compound & symmetry & case & experimental value & method & remark & result \\
\hline
GeSi4C5 & Cm & +3% uniaxial strain along [010] & - & GFN1-xTB (tight binding) & - & volume 12 Å³ per atom \\
ordered PbCdS1.5Se0.5 & P3m1 & - & - & PBEsol & - & electron effective mass 0.28 electron masses \\
SnHfMg4Si2N8 & P1 & - & - & PBE & doubtful & hole mass (harmonic mean over directions) 2.534 m_e \\
ordered Sc0.4In0.4Ga0.2N & Cm & under +3% shear between [100] and [010] & - & r²SCAN & doubtful & hole mass (harmonic mean over directions) 0.501 m_e \\
MnSe & P63/mmc & +2.4% (11-20) biaxial strain & - & RPBE & not the ground state & magnetic moment 2.0 μB per atom \\
zinc-blende InSb & F-43m & - & volume 33.85 Å³/atom (diffraction) & PBEsol & - & volume 35 Å³ per atom \\
KCrSe2 & R-3m & - & saturation moment per atom 0.6825 μB (in a saturating field, 2 K, vibrating-sample magnetometry) & SCAN & - & magnetic moment 0.8 μB per atom \\
MoS2 & - & two-dimensional crystal, under an in-plane biaxial strain of +1% & - & PBE & - & electron affinity 4.4 eV \\
cubic AlLaO3 & - & uniaxially strained by +1% along [001] & - & PBE & - & energy relative to the unstrained cell 0.813 meV/atom; uniaxial stress, positive in tension 2.512 GPa \\
HfSn2GeSi2N8 & Pm & +0.8% (001) biaxial strain & - & LDA & - & electron effective mass 0.32 electron masses \\
CaSO4 & F-43m & - & - & SCAN & doubtful: the differences between the cells may be largely numerical noise or rounding & electron effective mass 0.71 electron masses \\
Fe2ScLiO4 & P4/mmm & 8 GPa & - & PBE & - & magnetic moment 0.7 μB per atom \\
IrCoW & Imma & - & - & PBEsol & - & volume 13 Å³ per atom \\
TlRbO & P4/nmm & - & - & PBE & doubtful & electron effective mass 0.67 electron masses \\
ordered TiSi0.5Ge0.5 & P2/m & uniaxially strained by -2.4% along [100] & - & PBE & - & longest distance from Si to its first shell of neighbours 2.900 Å; mean transverse strain 0.599 % \\
ordered GaP0.5As0.5 & Ima2 & - & GaP0.5As0.5 (alloy, F-43m): band gap 2.05 eV & HSE06@PBE & - & computed band gap 1.9 eV \\